- AlAsCa₂Ge(010) surface (P2₁/m), 12.7-Å-thick slab: DFT-r2SCAN γ_surf 0.88 J/m2
- Au₂SbTe(112̄0) surface (R3̄m), 8.1-Å-thick slab: DFT-HSE06 theoretical bandgap 0.00 eV
- Mo₂Nb₂Si₁₀Ta (Fmmm), neutral tantalum antisite on the niobium site, pure-element reservoirs, 45-atom supercell: DFT-HSE06 (remark: doubtful: it includes the strain energy of another functional's geometry) energy of formation 0.19 eV
- Br₂Cl₄Cs₂Sn (I4/mmm), neutral cesium interstitial, calculated in a cell of 36 atoms: r2SCAN+D3(BJ) (remark: doubtful: the moment doesn't fit the electron count, so bands are partly filled on this k-mesh) cell spin magnetic moment 0.745 μB, highest spin magnetic moment among all atomic sites 0.101 μB
- AuLa₂Ni₂ (Cmmm): r2SCAN+rVV10 formation enthalpy -0.51 eV/atom
- isokite (CaFMgO₄P), neutral magnesium vacancy defect, pure-element reservoirs, 48-atom supercell: DFT-r2SCAN energy of formation 10.82 eV
- BaO₆OsTe (P312), neutral oxygen interstitial, calculated in a cell of 27 atoms: HSE03 theoretical widest band gap in the vicinity of the Fermi level 1.252 eV, theoretical electronic gap between occupied and empty levels 1.252 eV, cell spin magnetic moment 2 μB, highest spin magnetic moment among all atomic sites 0.612 μB
- Pt₅SSe₃ (P1): DFT-r2SCAN formation enthalpy -0.38 eV/atom
- Ca₂LaMg₃ (P4/mmm): DFT-PBEsol (remark: without LO-TO splitting) maximum zone-center phonon frequency (no LO-TO splitting) 208 cm⁻¹
- HfMgPdPt (F4̄3m), neutral platinum antisite on the magnesium site, calculated in a cell of 32 atoms: DFT-r2SCAN N(E) within ~0.4 eV of EF 0.509 states/eV per atom
- La₂MoO₆ (P2₁/c), neutral oxygen vacancy defect (site 3 of 3), calculated in a cell of 36 atoms: DFT-HSE06 (remark: doubtful: a label or description may not fit the structure that was computed) theoretical widest band gap in the vicinity of the Fermi level 2.221 eV, theoretical electronic gap between occupied and empty levels 1.598 eV; vs experiment: undoped La2MoO6 (I-42m): band gap 3.65 eV (powder, absorption edge from reflection spectrum)
- CoCu₂Ni(112̄0) surface (R3̄m), 4.9-Å-thick slab: DFT-r2SCAN work function φ 4.37 eV
- Cu₃MgNi₂ (C2/m), platinum substitutional on copper, sublattice concentration 1/18: rev-vdW-DF2 (remark: doubtful: it includes the strain energy of another functional's geometry) substitution energy E_sub -0.83 eV
- ordered CdS₀.₂Se₀.₈(100) surface (I4̄m2), 4.3-Å-thick slab: DFT-r2SCAN ionisation energy 5.98 eV
- ordered CuIn₀.₅Ga₀.₅SeTe (C2), arsenic substitutional on tellurium, As doping level: 12.5%: DFT-r2SCAN length of lattice vector a 8.335 Å, cell length b 11.76 Å, unit-cell parameter c 5.886 Å, average of the 4 shortest interatomic distances from the doping site 2.425 Å, volume change per atom -1.584 %
- CuIn₃La₃Pt₂(101̄0) surface (P6̄2m), 20.0-Å-thick slab: r2SCAN+SOC (remark: doubtful: it includes the strain energy of another functional's geometry) γ_surf 1.19 J/m2
- CsScS2 (P63/mmc): DFT-PBEsol B0 51 GPa
- Zr3GaN (Cmcm): r2SCAN+D3(BJ)-ATM (remark: doubtful: it includes the strain energy of another functional's geometry) formation enthalpy -1.22 eV/atom
- InKTe₂(100) surface (I4/mcm), 12.8-Å-thick slab: DFT-HSE06 ionisation energy 5.88 eV
- Pd₃Sn₄ (R3̄m): SevenNet-0 (machine-learned potential) B0 84 GPa
- MoN₂Ti₃(100) surface (C2/m), 4.2-Å-thick slab: PET-MAD-S 1.6 (machine-learned potential) γ_surf 1.73 J/m2
- YZrZn (Cmcm), neutral Zn vacancy, 36-atom cell: DFT-r2SCAN N(E) within ~0.4 eV of EF 0.829 states/eV per atom
- C₅Ta₃Ti₂ (R3̄m), neutral carbon vacancy defect (next to 3 Ta and 3 Ti), pure-element reservoirs, 40-atom supercell: DFT-r2SCAN energy of formation 1.05 eV
- Cu₄Pt₃ (R3): DFT-PBEsol elastic constant C33 325.5 GPa, elastic constant C44 50.30 GPa, Poisson's ratio (Hill) 0.372